Simulation summary

CuGaSSe (P3m1) by PBE -> a 3.937 Å, cell length c 6.412 Å, ρ_calc 4.712 g/cm3, mean nearest-neighbour distance 2.355 Å, distance from gallium to the closest atom in its first coordination shell 2.386 Å, d_max from Ga to its first coordination shell 2.472 Å
Ti2AlN MAX phase by PBE -> a 2.995 Å, cell length c 13.64 Å, ρ_calc 4.287 g/cm3, mean nearest-neighbour distance 2.271 Å, distance from nitrogen to the closest atom in its first coordination shell 2.083 Å, d_max from N to its first coordination shell 2.083 Å; vs experimental value: a = 2.994, c = 13.61 Å (H phase, hexagonal), density 4.31 g/cm³ (H phase, 298 K, from X-ray lattice parameters)
FeTaS4 (P-6m2) by PBE+D3(BJ) -> a 3.232 Å, cell length c 11.44 Å, ρ_calc 5.854 g/cm3, mean nearest-neighbour distance 2.366 Å, distance from tantalum to the closest atom in its first coordination shell 2.452 Å, d_max from Ta to its first coordination shell 2.452 Å
Sr2ZnTeO6 (C2/m) by PBEsol -> a 9.703 Å, unit-cell parameter b 5.605 Å, cell length c 5.681 Å, ρ_calc 6.133 g/cm3, mean nearest-neighbour distance 2.065 Å, conventional-cell β 125.6 °; vs experimental value: b = 5.62 Å (room-temperature powder XRD, on the paper's own axes)
MgPb4SSe4 (I4mm), +1.6% (110) biaxial strain by PBE -> a 4.340 Å, cell length c 30.67 Å, ρ_calc 6.906 g/cm3, mean nearest-neighbour distance 2.856 Å, distance from lead to the closest atom in its first coordination shell 2.859 Å, d_max from Pb to its first coordination shell 3.587 Å
strontium calcium ruthenium oxide (SrCaRu2O6) (Imm2) by LDA -> a 5.407 Å, unit-cell parameter b 7.599 Å, cell length c 5.473 Å, ρ_calc 6.289 g/cm3, mean nearest-neighbour distance 2.028 Å
Na4LiBr5 (I4/mmm), +0.5% uniaxial strain along [001] by PBE -> a 4.213 Å, cell length c 29.72 Å, ρ_calc 3.138 g/cm3, mean nearest-neighbour distance 2.904 Å, distance from lithium to the closest atom in its first coordination shell 2.813 Å, d_max from Li to its first coordination shell 2.979 Å
Sc4N3F3 (C2), +1% [100] uniaxial strain by PBEsol -> a 10.24 Å, unit-cell parameter b 5.053 Å, cell length c 5.652 Å, ρ_calc 3.654 g/cm3, mean nearest-neighbour distance 2.072 Å, distance from nitrogen to the closest atom in its first coordination shell 2.034 Å
niobium nitride (Nb3N2) (R-3m), +3% (0001) biaxial strain by PBE -> a 3.208 Å, cell length c 21.85 Å, ρ_calc 7.848 g/cm3, mean nearest-neighbour distance 2.195 Å, distance from niobium to the closest atom in its first coordination shell 2.182 Å, d_max from Nb to its first coordination shell 2.245 Å
M'-YTaO4, -1.2% (010) biaxial strain by PBEsol -> a 5.044 Å, unit-cell parameter b 5.486 Å, cell length c 5.223 Å, ρ_calc 7.726 g/cm3, mean nearest-neighbour distance 1.969 Å, distance from tantalum to the closest atom in its first coordination shell 1.872 Å; vs experimental value: YTaO4 (M' monoclinic, P2/c): a = 5.295, b = 5.46, c = 5.108 Å (300 K, P2/a setting, powder XRD, on the paper's own axes), density 7.55 g/cm³ (lightly doped phosphor)
intermetallic Li3LaBi2 (P-3m1), -2% (0001) biaxial strain by PBEsol -> a 4.593 Å, cell length c 7.539 Å, ρ_calc 6.965 g/cm3, mean nearest-neighbour distance 2.863 Å, distance from lanthanum to the closest atom in its first coordination shell 3.285 Å, d_max from La to its first coordination shell 3.784 Å; vs experimental value: unstrained Li3LaBi2 (P-3m1): a = 4.701, c = 7.543 Å (200 K, diffraction)
CsK2Mn2F9 (P-62c) by PBE+U -> a 6.182 Å, cell length c 14.97 Å
cobalt palladium nickel germanide (Co2PdNiGe4) (Pm), +0.75% (001) biaxial strain by PBEsol -> a 5.438 Å, unit-cell parameter b 3.385 Å, cell length c 5.938 Å, ρ_calc 8.713 g/cm3, mean nearest-neighbour distance 2.346 Å, distance from cobalt to the closest atom in its first coordination shell 2.271 Å
indium aluminum oxide (InAlO3) (Cm), -2% (001) biaxial strain by PBEsol -> a 11.82 Å, unit-cell parameter b 3.078 Å, cell length c 5.973 Å, ρ_calc 5.830 g/cm3, mean nearest-neighbour distance 1.896 Å, distance from oxygen to the closest atom in its first coordination shell 1.775 Å
Y2Ni2In (P4/mbm) by PBE -> a 7.378 Å, cell length c 3.682 Å
zirconium titanium silicide (ZrTiSi4) (Amm2), +3% (001) biaxial strain by PBEsol -> a 3.717 Å, unit-cell parameter b 3.702 Å, cell length c 13.71 Å, ρ_calc 4.428 g/cm3, mean nearest-neighbour distance 2.587 Å, distance from silicon to the closest atom in its first coordination shell 2.443 Å
scandium aluminum oxide (ScAlO3) (Cm), -3.6% [001] uniaxial strain by PBEsol -> a 12.77 Å, unit-cell parameter b 3.105 Å, cell length c 5.702 Å, ρ_calc 3.668 g/cm3, mean nearest-neighbour distance 1.855 Å, distance from oxygen to the closest atom in its first coordination shell 1.760 Å; vs experimental value: unstrained ScAlO3 (perovskite, Pnma): density 4.28 g/cm³
intermetallic WTaAg2 (Imm2), pressure: 3 GPa by PBEsol -> a 3.019 Å, unit-cell parameter b 4.840 Å, cell length c 9.124 Å, ρ_calc 14.46 g/cm3, mean nearest-neighbour distance 2.663 Å, distance from silver to the closest atom in its first coordination shell 2.734 Å
SnGeSi8C10 (Pm) by PBEsol -> a 5.444 Å, unit-cell parameter b 3.140 Å, cell length c 13.02 Å, ρ_calc 4.040 g/cm3, mean nearest-neighbour distance 1.898 Å, conventional-cell β 98.02 °
Mn3Ni4Ge4 (Immm) by PBE -> a 3.720 Å, unit-cell parameter b 6.673 Å, cell length c 12.14 Å
tungsten molybdenum telluride (WMoTe4) (P21/m) by PBE+D3(BJ) -> a 6.296 Å, unit-cell parameter b 3.484 Å, cell length c 13.42 Å, ρ_calc 8.934 g/cm3, mean nearest-neighbour distance 2.737 Å, conventional-cell β 93.48 °
Mg2GeSiN4 (Pc), pressure: 2.5 GPa by PBEsol -> a 5.059 Å, unit-cell parameter b 5.360 Å, cell length c 8.240 Å, ρ_calc 3.858 g/cm3, mean nearest-neighbour distance 1.836 Å, distance from magnesium to the closest atom in its first coordination shell 2.048 Å
YInV2O8 (I-4) by PBEsol -> a 4.958 Å, cell length c 11.02 Å, ρ_calc 5.318 g/cm3, mean nearest-neighbour distance 1.822 Å
intermetallic LiZrNbCu (Pmm2) by PBE -> a 2.731 Å, unit-cell parameter b 4.322 Å, cell length c 11.26 Å, ρ_calc 6.363 g/cm3, mean nearest-neighbour distance 2.639 Å
SnZnO2 (P4mm), at 1 GPa by r2SCAN+D3(BJ) -> a 3.855 Å, cell length c 12.12 Å, ρ_calc 5.975 g/cm3, mean nearest-neighbour distance 2.082 Å, distance from tin to the closest atom in its first coordination shell 2.211 Å, d_max from Sn to its first coordination shell 2.246 Å
Hf3Si3N8 (Imm2) by r²SCAN -> a 5.706 Å, unit-cell parameter b 6.168 Å, cell length c 8.841 Å, ρ_calc 7.811 g/cm3, mean nearest-neighbour distance 1.866 Å, distance from hafnium to the closest atom in its first coordination shell 2.031 Å
Hf2Nb3N5 (R-3m), at 10 GPa by r²SCAN -> a 3.122 Å, cell length c 38.22 Å, ρ_calc 10.90 g/cm3, mean nearest-neighbour distance 2.198 Å, distance from niobium to the closest atom in its first coordination shell 2.193 Å, d_max from Nb to its first coordination shell 2.233 Å
iron cobalt boride (FeCoB2) (P21/m), +3% [001] uniaxial strain by PBEsol -> a 3.905 Å, unit-cell parameter b 2.967 Å, cell length c 5.362 Å, ρ_calc 7.293 g/cm3, mean nearest-neighbour distance 1.950 Å, distance from cobalt to the closest atom in its first coordination shell 2.103 Å
PbSiCSn (R3m), at 1.5 GPa by rev-vdW-DF2 -> a 3.290 Å, cell length c 52.20 Å, ρ_calc 7.454 g/cm3, mean nearest-neighbour distance 2.374 Å, distance from silicon to the closest atom in its first coordination shell 1.831 Å, d_max from Si to its first coordination shell 1.981 Å
intermetallic PdAu (R-3m), +3.6% (10-10) biaxial strain by PBEsol -> a 2.764 Å, cell length c 14.21 Å, ρ_calc 15.54 g/cm3, mean nearest-neighbour distance 2.764 Å, distance from palladium to the closest atom in its first coordination shell 2.764 Å, d_max from Pd to its first coordination shell 2.922 Å
WSSe (P-6m2), ordered P-6m2 structure with 30% unlike-atom pairs by PBE+D3(BJ) -> a 3.214 Å, cell length c 12.46 Å, ρ_calc 8.780 g/cm3, mean nearest-neighbour distance 2.473 Å
nickeline (NiAs) (P63/mmc) by PBE -> a 3.650 Å, cell length c 5.038 Å, ρ_calc 7.634 g/cm3, mean nearest-neighbour distance 2.455 Å; vs experimental value: a = 3.618, c = 5.034 Å (niccolite, 298 K, X-ray diffraction), density 7.78 g/cm³ (nickeline, specific gravity)